PtCoTe₂ (space group No. 164) by PET-OMat-S (machine-learned potential) → formation energy -0.1 eV per atom
FeB-type titanium monoboride by r2SCAN → density of states within about 0.4 eV of the Fermi level 0.488 states/eV per atom
NiAs-type nickel(II) telluride, under uniaxial strain of -1% in the [0001] direction by PBEsol → volume 18 Å³ per atom; vs measured: unstrained NiTe (P63/mmc): volume 18.15 Å³/atom (diffraction)
ordered Zr₀.₅Ti₀.₅N (space group No. 164) by MACE-MPA-0 (machine-learned potential) → volume 11 Å³ per atom
WSTe (space group No. 160), at 1 gigapascals by vdW-DF-cx → electron effective mass 0.45 electron masses
Sn₂Cd₂AsP₃ (space group No. 1) by HSE03 → computed band gap 0.8 eV
AlN (aluminum nitride) by MEAM (force field) → volume 10 Å³ per atom; vs measured: volume 10.43 Å³/atom (diffraction)
ScYSi₂O₇ (space group No. 5), under biaxial strain of +3.6% in the (001) plane by PBEsol → static dielectric constant 11
GeSSe (space group No. 156), under uniaxial strain of +0.5% in the [11̄00] direction by PBE+D3(BJ) → mean transverse strain -0.145 %
ordered Mg₀.₂Zn₀.₈O (space group No. 12), +2.25% strain along the [001] axis, no transverse cell relaxation by rigid-ion Morse (force field) → energy relative to the unstrained cell 4.854 meV/atom, uniaxial stress, positive in tension 7.480 GPa
W₃Hf₃Sb₂ (space group No. 155) by LDA → density of states within about 0.2 eV of the Fermi level 0.445 states/eV per atom
Zn₃HgCd₂Te₆ (space group No. 156), P3m1 ordering, 40% unlike pairs by PBE+D3(BJ) (remark: doubtful: it includes the strain energy of another functional's geometry) → energy relative to the P3m1 order with 20% unlike pairs 0.651 meV/atom
Al₈P₂As₃Sb₃ (space group No. 156), under uniaxial strain of -1.2% in the [0001] direction by HSE06@PBE → computed smallest direct gap 0.787 eV
PbSi₅C₃Ge₃ (space group No. 156), at 16 gigapascals by rev-vdW-DF2 → change in volume -13.26 %
ordered Ga₁.₅In₀.₅O₃ (space group No. 8), at 7.5 gigapascals by HSE06@PBE → computed band gap 3.6 eV; vs measured: Ga1.5In0.5O3 (alloy): band gap 4.55 eV (film)
Sc2BaSnO6 (space group R3) by MACE-MPA-0 (machine-learned potential) → formation energy -2.9 eV per atom
trigonal tellurium (space group No. 154), +1.6% strain along the [112̄0] axis, no transverse cell relaxation by PBEsol+D3 → energy relative to the unstrained cell 2.209 meV/atom, uniaxial stress, positive in tension 1.299 GPa
Mg2HfGeO6 (space group R3), at 4 GPa by LDA → computed band gap 4.4 eV
ZnMgSi₂O₆ (space group No. 8) by PBEsol → formation energy -2.6 eV per atom
Cd₆Mg₂S₃Se₅ (space group No. 8), under biaxial strain of -2% in the (001) plane by PBE → computed band gap 0.9 eV
ordered AlP₀.₅As₀.₅ (space group No. 160), under biaxial strain of +1.2% in the (0001) plane by PBEsol → volume 22 Å³ per atom
PbTiO2S (space group Amm2), at 8 GPa by optB86b-vdW → computed smallest direct gap 0.797 eV
CoTbSi (space group No. 62) by PBE → volume 17 Å³ per atom
WZrO₅ (space group No. 107), at 6 gigapascals by PBEsol → volume 19 Å³ per atom
ordered RuGe₀.₇₅Si₀.₂₅ (space group No. 146), under biaxial strain of +2% in the (0001) plane by PBEsol → volume 14 Å³ per atom
SnVSe₄, ultrathin sheet by PBEsol (remark: doubtful) → magnetic moment 0.1 μB per atom
Al₆TeO₁₂ (space group No. 148) by MS2 → hole mass (harmonic mean over directions) 1.115 m_e
1T-platinum ditelluride by optB88-vdW → bulk modulus 48 GPa
PbCdSi₂O₇ (space group No. 5) by SevenNet-0 (machine-learned potential) → shear modulus (Hill average) 44.39 GPa, Young's modulus (Hill average) 118.3 GPa, Poisson's ratio (Hill average) 0.333, longitudinal speed of sound in a polycrystal 5.604 km/s, transverse speed of sound in a polycrystal 2.806 km/s, elastic Debye temperature 397.9 K
Zr₂SrBaO₆ (space group No. 25) by SevenNet-l3i5 (machine-learned potential) → lowest optical phonon at the zone centre (negative if imaginary) 52.04 cm⁻¹
ordered Ta₀.₅Nb₀.₅Sb (space group No. 1), chemically ordered, Cm by PBE (remark: doubtful: it includes the strain energy of another functional's geometry) → energy relative to the Pc order 0.492 meV/atom
Ga3Al3Sb5P (space group P3m1) by PET-OMat-S (machine-learned potential) (remark: without LO-TO splitting) → highest zone-center phonon 403 cm⁻¹